Computed values

compound	symmetry	case	method	remark	result	experimental value
Mn2SnS4	Cmmm	-	LDA	-	D(E) averaged from about 0.2 eV below to about 0.2 eV above EF 0.088 states/eV per atom; largest local magnetic moment (spin contribution) 4.170 Bohr magnetons	-
AlB2N3	P-4m2	+1% biaxial strain in the (001) plane	HSE	-	cell length a 2.726 Å; unit cell dimension c 11.78 Å; mass density 3.439 g/cm³; average nearest-neighbor distance 1.665 Å; shortest bond length from Al to its first coordination sphere 1.814 Å; largest Al–ligand distance in the first coordination shell 1.823 Å	-
Au2Ag2SnSb	R3m	-	GGA-PBEsol	-	minimum optical phonon frequency ω_min at the Γ point (imaginary modes negative) 26.29 1/cm; phonon-limited basal-plane resistivity at 300 K 31.21 micro-ohm cm; c-axis resistivity due to electron-phonon scattering at 300 K 28.18 micro-ohm cm; λ 0.860; electron mean free path λ (300 K) 4.764 nm	-
PtIr2Cu	P4/mmm	-	HSE	without LO-TO splitting	highest phonon wavenumber at q = 0 (without LO–TO splitting) 238 1/cm	-
GaMoO4F	P4/nmm	at 8 GPa	r²SCAN	-	cell volume per atom 12.2 A^3/atom	-
AuF	I4/mmm	-	rVV10	-	minimum optical phonon frequency ω_min at the Γ point (imaginary modes negative) 38.59 1/cm	-
O1-NiO2	-	-	LDA+U	doubtful: it relaxed to a cell whose proportions differ from the given one's by over 8%	cell volume per atom 9.1 A^3/atom	-
SrIn2O4	Ama2	-	HSE	-	calculated smallest valence-to-conduction band gap at the same k-point 2.827 eV	SrIn2O4 (tunnel structure, Pnma): band gap = 3.6 eV
Ga3Al2P3As2	Imm2	-	B3PW91	-	calculated smallest valence-to-conduction band gap at the same k-point 2.506 eV	-
CaLaCuGa	F-43m	-	rSCAN	-	D(E) averaged from about 0.2 eV below to about 0.2 eV above EF 0.641 states/eV per atom; average band velocity magnitude at EF 4.555 10⁵ m/s	-
NbNiCuAl	P63mc	on the lattice of ZrNiCuAl	HSE	-	D(E) averaged from about 0.2 eV below to about 0.2 eV above EF 0.382 states/eV per atom	-
SrPtGe2	R-3m	-	GGA-PBEsol	-	K0 75 GPa	-
cubic double perovskite Ba2MgWO6	-	-	GGA-PBEsol	-	CBM effective mass 1.04 m0	-
LaLu2Y3Bi6	C2/m	-	MACE-MPA-0 (machine-learned potential)	-	formation energy -0.87 eV/atom	-
NiAlP	F-43m	-	HSEsol	-	calculated bandgap energy 0.00 eV	-
TiSTe	P-3m1	-1.5% biaxial strain in the (0001) plane	HSE	-	calculated bandgap energy 0.00 eV	-
TaIrCoAl	R3m	-1% biaxial strain in the (110) plane	r²SCAN	-	cell length a 4.304 Å; unit cell dimension c 10.61 Å; mass density 13.48 g/cm³; average nearest-neighbor distance 2.621 Å; shortest bond length from Ir to its first coordination sphere 2.624 Å; largest Ir–ligand distance in the first coordination shell 2.655 Å	-
In2Al	C2/m	-	PET-OMAD-S (machine-learned potential)	-	formation energy 0.12 eV/atom	-
Ba2CaB2Se4O2	P-1	-	GGA-PBEsol	-	polycrystalline shear modulus in the Voigt-Reuss-Hill approximation 18.73 GPa; polycrystalline Young's modulus (Hill) 47.33 GPa; Poisson's ratio (Voigt–Reuss–Hill average) 0.264; polycrystalline longitudinal elastic wave velocity vl 3.584 km s⁻¹; transverse sound velocity vt of the polycrystalline aggregate 2.030 km s⁻¹	-
LiCuIn2Te3Se	Cm	-	GGA-PBEsol	doubtful: the gap is so narrow that the bands may be inverted	harmonic mean of the directional hole effective masses 0.147 m0	-
BP	P42/mnm	-	BLYP	-	cell volume per atom 12.8 A^3/atom	BP (F-43m): volume = 11.68 Å³/atom (diffraction)
Pb3Ge2Sn	P3m1	-	PET-OMat-S (machine-learned potential)	-	cell volume per atom 34.5 A^3/atom	-
MnFe2Sn	Fm-3m	-	RPA@PBEsol	not the ground state; doubtful: it includes the strain energy of another functional's geometry	formation energy 0.08 eV/atom	-
Ta2Ti3CN4	P3m1	-	r²SCAN	-	magnetic moment 0.09 μB/atom	-
Ir3Ga2Al	P4/mmm	-	SevenNet-0 (machine-learned potential)	without LO-TO splitting	highest phonon wavenumber at q = 0 (without LO–TO splitting) 323 1/cm	-
CdAl2O4	P-42m	-	TASK	-	CBM effective mass 0.42 m0	-
MgPt3	Fmmm	-	PET-MAD-S 1.6 (machine-learned potential)	-	highest Gamma-point phonon wavenumber of the calculated cell 287.7 1/cm	-
Sr2IrGa	R3m	-	r²SCAN	-	phonon-limited basal-plane resistivity at 300 K 22.61 micro-ohm cm; c-axis resistivity due to electron-phonon scattering at 300 K 44.03 micro-ohm cm; λ 0.301; electron mean free path λ (300 K) 10.05 nm	-
Zr2GaC	C2/m	-	BEEF-vdW	-	D(E) averaged from about 0.4 eV below to about 0.4 eV above EF 0.397 states/eV per atom	-
Ba3Lu2S6	I4/mmm	-	r2SCAN+D3(BJ)-ATM	-	harmonic mean of the directional hole effective masses 0.697 m0	-
CoFeB2	Amm2	-	WC	-	magnetic moment 0.21 μB/atom	-
SrOCl	C2/m	on the lattice of CaOCl	r2SCAN+D3(BJ)	without LO-TO splitting	highest phonon wavenumber at q = 0 (without LO–TO splitting) 912 1/cm	-